Q: What does r2SCAN+U+rVV10 give for Fe5O3Cl9 in Amm2?
A: The net magnetic moment is 0.00 μB/atom.

Q: What does r2SCAN give for NaMn2Cl6 in C2?
A: The net magnetic moment is 1.00 μB/atom.

Task: estimate the HSE06 result for CaBiS2I in C2/m.
Answer: calculated least direct gap 2.52 eV

Task: estimate the r2SCAN+rVV10 result for HgSeS2 in P-421m.
Answer: mass that the first step takes up as O2 18.6 %

Q: What does PBE give for Hf3Ta2Si3 in P63/mcm?
A: The density is 11.62 g/cm³, the energy above competing phases is -18 meV/atom, the cohesive energy is 6.88 eV/atom and the states at Fermi level is 0.58 per eV per atom.

Q: What does r2SCAN give for YFe2 in P63/mmc?
A: The net magnetic moment is 1.29 μB/atom.
In the lab, YFe2 (Fd-3m) shows a saturation moment per atom of 0.9333 μB.

Q: What does PBE give for SiO2 in P21/c?
A: The calculated band gap is 5.38 eV.
Experiment gives SiO2 (phase not stated) a band gap of 9.0 eV (300 K).

Task: estimate the r2SCAN result for CsOsO4 in I41/a.
Answer: volume 21.6 Å³/atom